Calculated properties

r2SCAN predicts that a Ga_{Si} center (next to 8 Nb and 2 Si) in TaNb4Si3 [C2/c] (on 1 of 12 sublattice sites) has a substitution energy of 0.8 eV.

HSE06 predicts that a (010)-oriented SrSbO2Cl surface [P21/m] (8.3 Å slab) has a mean distance to the nearest neighbour of 2.249 Å, a distance between the film's outermost nuclei of 6.780 Å and a shortest distance between two atoms of 1.909 Å.

PBEsol predicts that Zr substituting for U in UFeSi [Pnma] (12.5% Zr) has a lattice constant a of 7.077 Å, a lattice constant b of 3.925 Å, a lattice constant c of 6.376 Å, a mean distance from the doped site to its 14 nearest neighbours of 2.946 Å and a change in volume per atom of 0.009 %.

PBEsol gives a (110)-oriented Te surface [Pm-3m] (8.9 Å slab) a surface energy of 0.4 J/m2.

r2SCAN predicts that ordered Na0.25Li0.75N3 [C2/m] has a mean distance from Li to its 6 nearest neighbours of 2.261 Å and a mean distance from Na to its 6 nearest neighbours of 2.383 Å.

LDA gives a neutral Te-on-Ge antisite in Y3GeTe2 [P-3m1] (24-atom cell, from the pure elements) (remark: doubtful: it includes the strain energy of another functional's geometry) a defect formation energy of -1.0 eV.

MS-PBEl gives TaWMo4Al2 [R-3m] a density of states within about 0.4 eV of the Fermi level of 0.941 states/eV per atom.

PET-OMat-S (machine-learned potential) predicts that a (100)-oriented IrNi surface [I41/amd] (3.6 Å slab) has a surface energy of 2.4 J/m2.

HSE06 gives CdPb5S6 [C2/m] a calculated band gap of 1.3 eV.

PBEsol gives Ca2O2Cl3 [C2/m] (remark: without LO-TO splitting) a top optical phonon of 1144 cm-1.

PBEsol+D3(BJ) predicts that a Va_{Sn}^{0} center in Cu2ZnSnS4 [P-42c] (32-atom supercell, elemental reference states) (remark: doubtful: it includes the strain energy of another functional's geometry) has a defect formation energy of 4.1 eV.

HSE06 gives a (101)-oriented Au5Ag4Zn surface [P4/mmm] (11.4 Å slab) (remark: doubtful) a density of states within about 0.2 eV of the Fermi level of 0.272 states/eV per atom.

r2SCAN+rVV10 gives RuNi4Al5 [C2/m] an energy of formation of -0.7 eV/atom.

r2SCAN predicts that CoSeS [P213] has a lattice constant a of 5.631 Å.

PBEsol gives EuRhAl4SiGe [I4/mmm] a density of states within about 0.4 eV of the Fermi level of 0.621 states/eV per atom, a spin polarisation near the Fermi level of 62.33 %, a largest spin moment on one atom of 6.511 μB and an energy of mixing from EuRhAl4Si2 and EuRhAl4Ge2 in the P4/mmm structure of 0.997 meV/atom.

HSE06 predicts that a (10-10)-oriented IrRhPd surface [P-3m1] (4.7 Å slab) (remark: doubtful: it includes the strain energy of another functional's geometry) has a surface energy of 2.3 J/m2.

In experiments on CuAl2O4 (Fd-3m), a = 8.077 Å (300 K, joint neutron and X-ray powder diffraction refinement). r2SCAN gives CuAl2O4 spinel a lattice constant a of 8.072 Å.

PBEsol gives Ta5Nb3Mn4In4 [I4mm] a volume of 17 Å³/atom.

MS-B86bl gives a (10-10)-oriented PtB surface [P-3m1] (8.0 Å slab) (remark: doubtful: it includes the strain energy of another functional's geometry) a surface energy of 1.7 J/m2.

r2SCAN gives TaPtSi [Pnma] a volume of 15 Å³/atom.

r2SCAN+rVV10 predicts that a 2D slab of Hf2VS4Se2 [C2/m] (1 monolayer) (remark: doubtful: it includes the strain energy of another functional's geometry) has an energy of formation of -1.4 eV/atom.

MACE-MPA-0 (machine-learned potential) gives Ir2MgAl [P4/mmm] an elastic constant C44 of 116.2 GPa, a Poisson's ratio (Hill average) of 0.273, a longitudinal speed of sound in a polycrystal of 5.252 km/s, a transverse speed of sound in a polycrystal of 2.937 km/s and an elastic Debye temperature of 400.9 K.

r2SCAN predicts that Ga substituting for Si in GeSiN2O [Cc] (16.7% Ga) has a reflectance at 589 nm of 8.120 %, a refractive index at 589 nm of 1.792, an extinction coefficient at 589 nm of 0.080, a refractive index at 193 nm of 2.375 and an extinction coefficient at 193 nm of 0.463.

rev-vdW-DF2 predicts that a 2D slab of MoSTe [Pmmn] (2-layer stack) has an electron affinity of 4.2 eV.